Computed values

TaTiNb5Pd [Immm, No. 71]
functional: DFT-r2SCAN
density: 9.580 g/cm³
mean distance to the nearest neighbour: 2.824 Å
mean distance from Ta to its 8 nearest neighbours: 2.824 Å
mean distance from Ti to its 8 nearest neighbours: 2.824 Å

CsCl-type BeTi, neutral titanium vacancy (V_Ti), 64-site supercell
functional: BEEF-vdW
theoretical gap between filled and empty levels: 0.000 eV

MgScZr2 (110) [P4mm, No. 99], 11.1 Å thick
functional: DFT-PBEsol
work function: 3.62 eV

InAlS3 [P63/mmc], neutral In vacancy, 30-atom cell, from the pure elements
functional: DFT-PBEsol
remark: doubtful
formation energy: 4.94 eV

VHf4TaC6 [P1, No. 1], neutral carbon vacancy (Vac_C) (next to 4 Hf and 2 V), 36-atom host supercell, chemical potentials taken from the elemental phases
functional: DFT-PBEsol
formation energy: 0.20 eV

MnRhCoGa [F-43m, No. 216]
functional: DFT-PBEsol
elastic constant C12: 178.3 GPa
elastic constant C44: 131.7 GPa
largest spin moment on one atom: 3.036 μB
Poisson's ratio (Hill average): 0.311
longitudinal speed of sound in a polycrystal: 5.921 km/s
transverse speed of sound in a polycrystal: 3.098 km/s

ScNiGa2 [Cmcm, No. 63]
functional: DFT-r2SCAN
lattice constant a: 4.010 Å
lattice constant b: 9.517 Å
lattice constant c: 6.412 Å
density: 6.598 g/cm³
mean distance to the nearest neighbour: 2.490 Å
shortest distance between two atoms: 2.427 Å
measured: a = 4.037, b = 9.552, c = 6.467 Å (diffraction, on the paper's own axes)

AsSe2 [C2, No. 5], two-dimensional structure, 1-layer-thick film
functional: HSE03
electron affinity: 3.29 eV

TaWGe [P31m, No. 157], substitutional niobium impurity at the tantalum site (Nb_Ta), substitution level 1/9
functional: DFT-r2SCAN
density of states within about 0.4 eV of the Fermi level: 0.383 states/eV per atom

Pd4Ni2Pt3 [Fmm2, No. 42]
functional: PET-OMat-S (machine-learned potential)
formation energy: -0.03 eV/atom

NiAg2Cu2Ir2 [Cm]
functional: DFT-PBEsol
volume: 13.5 Å³/atom

Co4NiIn5 [P4/mmm]
functional: DFT (LDA)
net magnetic moment: 0.20 μB/atom

Ra2PdO3 [Immm], (001) surface, 20.2 Å film
functional: r2SCAN+SOC
electron affinity: 1.83 eV

Na2SrSnI6 [R3, No. 146], substitutional lithium impurity at the sodium site (Li_Na) (site 2 of 2), substitution level 1/6
functional: GW (G₀W₀@PBEsol)
theoretical widest gap near the Fermi level: 4.214 eV
theoretical gap between filled and empty levels: 4.214 eV

Ba2MgSO6 (110) [Fm-3m, No. 225], 11.0 Å thick
functional: optB88-vdW
remark: doubtful: it includes the strain energy of another functional's geometry
surface energy: 1.40 J/m2

Au6Ag5Cu [Immm], (001) surface, 12.1 Å film
functional: SG4
remark: doubtful
density of states within about 0.2 eV of the Fermi level: 0.318 states/eV per atom

FeSi2 [Cmce, No. 64], substitutional manganese impurity at the iron site (Mn_Fe) (site 1 of 2), substitution level 1/8
functional: DFT-PBEsol
substitution energy: 0.56 eV

TiCo2Ni3Al4 [P4mm, No. 99], substitutional germanium impurity at the aluminum site (Ge_Al) (site 3 of 4), substitution level 1/16
functional: PET-OMat-S (machine-learned potential)
substitution energy: 0.96 eV

Ta2WMo2Si3 [C2/c, No. 15], substitutional titanium impurity at the tantalum site (Ti_Ta), substitution level 1/8
functional: r2SCAN+SOC
remark: doubtful: it includes the strain energy of another functional's geometry
substitution energy: -0.50 eV

Na2CdSTe [P3m1], (11-20) surface, 11.4 Å film
functional: DFT-PBEsol
ionization energy: 4.71 eV

Li2TeI6, two-dimensional structure
functional: WC
ionization energy: 6.40 eV

GeC [P3m1, No. 156]
functional: DFT (LDA)
theoretical widest gap near the Fermi level: 1.831 eV
theoretical gap between filled and empty levels: 1.831 eV

Tl3OAt (10-10) [P63/mmc, No. 194], 12.4 Å thick
functional: EV93
ionization energy: 4.51 eV

YInO3 [P63cm], Ru substituting for In, 1 in 6
functional: DFT-r2SCAN
remark: doubtful: differences from other cells or methods may come from unequal k-meshes, smearings or other settings
largest spin moment on one atom: 1.967 μB

BaBiSe3 [P-1], neutral Se-on-Bi antisite, 30-atom cell
functional: DFT-r2SCAN
mean outward shift of the defect site's first shell of neighbours: -0.079 Å
largest shift of a host atom: 0.387 Å

NbRhSi [Pnma, No. 62], neutral antisite niobium on the rhodium sublattice (Nb_Rh), 24-atom host supercell, chemical potentials taken from the elemental phases
functional: DFT-HSE06
remark: doubtful: it includes the strain energy of another functional's geometry
formation energy: 2.36 eV

Sr2Ir2GaSi [P4mm]
functional: DFT-r2SCAN
volume: 23.3 Å³/atom

Zr2Ti2CrN5 [R3m]
functional: BEEF-vdW
density of states within about 0.4 eV of the Fermi level: 0.371 states/eV per atom
spin polarisation near the Fermi level: -5.10 %
largest spin moment on one atom: 2.399 μB

CdZn4Se2Te3 (010) [Cm, No. 8], 4.2 Å thick
functional: DFT-HSE06
theoretical band gap: 3.12 eV

LaPdIn [P-62m], (10-10) surface, 19.7 Å film
functional: DFT-r2SCAN
mean distance to the nearest neighbour: 2.926 Å
distance between the film's outermost nuclei: 18.40 Å
shortest distance between two atoms: 2.802 Å

AgCu6In [P-6m2], Pd substituting for Cu (site 1 of 2), 1 in 18
functional: DFT-r2SCAN
lattice constant a: 5.364 Å
lattice constant c: 4.316 Å
mean distance from the doped site to its 12 nearest neighbours: 2.696 Å
change in volume per atom: 1.118 %

Ca2Ni2OF11 [P1, No. 1], middle dopant–dopant configuration
functional: DFT-r2SCAN
remark: doubtful
net spin moment of the cell: 2 μB
largest spin moment on one atom: 0.869 μB
interaction energy of the pair (negative for attraction): -2.464 eV